Simulation summary

Task: estimate the DFT (r2SCAN) result for NbCrPbBaO6 in F-43m (remark: doubtful).
Answer: harmonic mean of the directional hole effective masses 2.640 m₀

Measurements on FeCo (Pm-3m) find a bulk modulus of 188 GPa (300 K).
Q: What does EAM (force field) give for FeCo in Pm-3m?
A: The bulk modulus K is 188 GPa.

Q: What does LDA (VWN) give for rock salt CdSe (Pnma starting geometry) (remark: doubtful)?
A: The D(E) averaged from about 0.4 eV below to about 0.4 eV above EF is 0.208 states/eV per atom.

Task: estimate the DFT (LDA) result for NbRe3S4Se4 in Pm.
Answer: heat of formation -0.66 eV per atom

In experiments on NaCl (Fm-3m), the volume is 22.42 Å³/atom (295 K, diffraction).
Task: estimate the PBEsol+D3 result for halite (NaCl).
Answer: mean atomic volume 21.7 Å^3/atom

In experiments on Al2ZnSe4 (I-4), the volume is 23.58 Å³/atom (diffraction).
Q: What does DFT (r2SCAN) give for defect chalcopyrite Al2ZnSe4?
A: The mean atomic volume is 24.2 Å^3/atom.

Task: estimate the DFT-PBEsol result for AgK5Te3 in P-62m.
Answer: heat of formation -0.76 eV per atom

Q: What does DFT-PBE give for a sheet of Sb2Te3 (-1.6% uniaxial strain along a shortest lattice vector) (remark: without LO-TO splitting)?
A: The top zone-centre optical mode is 171 cm-1.

Q: What does DFT-PBE give for MoW2O9 in Cmmm (uniaxially strained by +3% along [001])?
A: The ΔE vs. the undeformed cell is 19.92 meV atom⁻¹ and the tension-positive uniaxial stress is 15.08 GPa.

Q: What does DFT-PBEsol give for KYS2 in R-3m?
A: The wavenumber of the lowest-lying optical phonon at the Brillouin zone centre (negative if imaginary) is 106.7 cm-1, the mean high-frequency relative permittivity is 5.012, the polarization-averaged long-wavelength refractive index is 2.239 and the birefringence (ne − no) is -0.298.

Q: What does GW (G₀W₀@PBE) give for K2ClBr in R-3m (-0.5% biaxial strain in the (0001) plane)?
A: The calculated band gap is 7.28 eV.

Q: What does DFT-PBE give for Mn3Co3Ga2 in R-3m (-1.2% biaxial strain in the (0001) plane) (remark: doubtful)?
A: The D(E) averaged from about 0.2 eV below to about 0.2 eV above EF is 0.655 states/eV per atom, the spin polarization around the Fermi energy is 11.12 %, the highest spin magnetic moment among all atomic sites is 3.089 μB, the ΔE vs. the undeformed cell is 4.068 meV atom⁻¹ and the half-trace of the in-plane stress tensor (compression negative) is -4.405 GPa.

Task: estimate the DFT-PBEsol result for HgMnAl4Se8 in F-43m (remark: not the ground state).
Answer: electron effective mass 0.07 m₀

Task: estimate the DFT-PBE result for ω-Ta in P6/mmm.
Answer: wavenumber of the lowest-lying optical phonon at the Brillouin zone centre (negative if imaginary) -97.29 cm-1

Task: estimate the r2SCAN+rVV10 result for Re2Se3Te in P3m1 (remark: doubtful: it includes the strain energy of another functional's geometry).
Answer: heat of formation -0.03 eV per atom

Q: What does PET-OMat-S (machine-learned potential) give for ordered Ta0.75Nb0.25C in Pm-3m?
A: The speed of sound (longitudinal, polycrystalline) is 6.566 km s⁻¹, the transverse elastic wave velocity in the polycrystal is 3.715 km s⁻¹ and the Debye temperature ΘD from the average sound velocity is 548.6 K.

Task: estimate the DFT-PBEsol result for GaLiSiO4 in C2/m (at p = 4 GPa).
Answer: longest O–neighbour distance in the first coordination sphere 1.686 Å and change in cell volume -2.735 %

Task: estimate the rev-vdW-DF2 result for NbWS3Se in P3m1.
Answer: mean atomic volume 19.2 Å^3/atom

Q: What does DFT-PBEsol give for Ni3Co3Fe2 in Fmmm (uniaxially strained by -4.5% along [010])?
A: The D(E) averaged from about 0.2 eV below to about 0.2 eV above EF is 0.874 states/eV per atom, the spin polarization around the Fermi energy is -56.13 %, the highest spin magnetic moment among all atomic sites is 2.630 μB, the ΔE vs. the undeformed cell is 9.609 meV atom⁻¹ and the tension-positive uniaxial stress is -5.785 GPa.

Q: What does DFT (LDA) give for AlGa2YN4 in Pm ((001) in-plane biaxial strain of -2.4%)?
A: The unit-cell edge length a is 5.087 Å, the b-axis length is 3.199 Å, the lattice parameter c is 5.889 Å, the mass density is 5.395 g cm⁻³, the ⟨dNN⟩ is 1.916 Å and the shortest Y nearest-neighbour distance is 2.108 Å.

Task: estimate the DFT-PBEsol result for Au in I4/mmm.
Answer: D(E) averaged from about 0.2 eV below to about 0.2 eV above EF 0.284 states/eV per atom, average Fermi velocity 13.74 10⁵ m/s and energy relative to fcc 13.87 meV atom⁻¹

Q: What does CHGNet 0.3.0 (machine-learned potential) give for TlFe3Te3 in P6_3/m (uniaxially strained by +2.4% along [0001], zero transverse strain)?
A: The ΔE vs. the undeformed cell is 1.369 meV atom⁻¹ and the tension-positive uniaxial stress is 0.512 GPa.

When unstrained Cd5SeTe4 (alloy, F-43m) is measured, the band gap is 1.43 eV (photoluminescence).
Q: What does optB88-vdW give for Cd5SeTe4 in R3m (-3.6% biaxial strain in the (0001) plane, other dimensions held)?
A: The calculated minimum direct band gap is 0.451 eV.

Task: estimate the rVV10 result for ordered Mo0.5W0.5Te2 in P-6m2.
Answer: mean atomic volume 26.6 Å^3/atom

Task: estimate the DFT-PBEsol result for AlInN2 in P3m1.
Answer: harmonic mean of the directional hole effective masses 0.739 m₀

Q: What does DFT-PBEsol give for GaCoHf in P-62m ((10-10) in-plane biaxial strain of -4.5%)?
A: The mean atomic volume is 13.9 Å^3/atom.

Q: What does DFT-PBE give for Fe18Mn4MoB6 in F-43m?
A: The magnetization M is 1.17 μB/atom.

Q: What does DFT-PBEsol give for ordered HgS0.5Se0.5 in P3m1 (uniaxially strained by +1% along [0001])?
A: The average strain perpendicular to the loading direction is -0.319 %.

Q: What does DFT (r2SCAN) give for Cu2AgNi in P2 ((001) in-plane biaxial strain of +3%)?
A: The D(E) averaged from about 0.2 eV below to about 0.2 eV above EF is 0.501 states/eV per atom.

Task: estimate the AM05 result for Ti2NbVN4 in Pmmm.
Answer: calculated band gap 0.00 eV

Measurements on unstrained PrCuO2 (R-3m) find a volume of 17.34 Å³/atom (diffraction).
Task: estimate the DFT-PBE result for PrCuO2 in R-3m (+2% uniaxial strain along [1-100]).
Answer: mean atomic volume 17.5 Å^3/atom

Task: estimate the MACE-MPA-0 (machine-learned potential) result for SrSnS2 in Pmm2 (remark: without LO-TO splitting).
Answer: top zone-centre optical mode 203 cm-1